Computed values

We ran PBEsol on trigonal In₄Al₂NAs₅ [P3m1] (at 4.5 GPa) and found that its cell volume per atom is 22.6 Å³/atom.
Measurements on SiSe2 (Ibam) at ambient pressure find a volume of 28.25 Å³/atom (diffraction). We ran CHGNet 0.3.0 (machine-learned potential) on SiSe2 [I-42d] (at 6 GPa) (remark: doubtful: it relaxed to a cell whose proportions differ from the given one's by over 8%) and found that its cell volume per atom is 21.6 Å³/atom.